PET-MAD-S 1.6 (machine-learned potential) run on Pb3HgVP4 (No. 215), at 6 gigapascals finished: volume = 25 A^3/atom
PBE run on bismuth scandium oxide (No. 167) finished: volume = 13 A^3/atom [experiment: BiScO3 (C2): volume = 13.73 Å³/atom (diffraction)]
SevenNet-l3i5 (machine-learned potential) run on cotunnite (lead dichloride) finished: volume = 28 A^3/atom [experiment: volume = 25.91 Å³/atom (diffraction)]
MACE-MPA-0 (machine-learned potential) run on HfWVC3 (No. 164), at 5 gigapascals finished: volume = 10 A^3/atom
PBEsol run on Li2PdIn (No. 216), +2.25% uniaxial deformation along [111] finished: volume = 16 A^3/atom
PET-OMat-S (machine-learned potential) run on Hg4S2SeTe (P3m1), -3% biaxial strain in the (11-20) plane finished: volume = 30 A^3/atom
r²SCAN run on ordered Hg0.5Zn0.5Te (No. 166) finished: volume = 26 A^3/atom
MACE-MPA-0 (machine-learned potential) run on Ti2NbCo8Cu (No. 25), ε_biax = +1% in the (001) plane finished: volume = 12 A^3/atom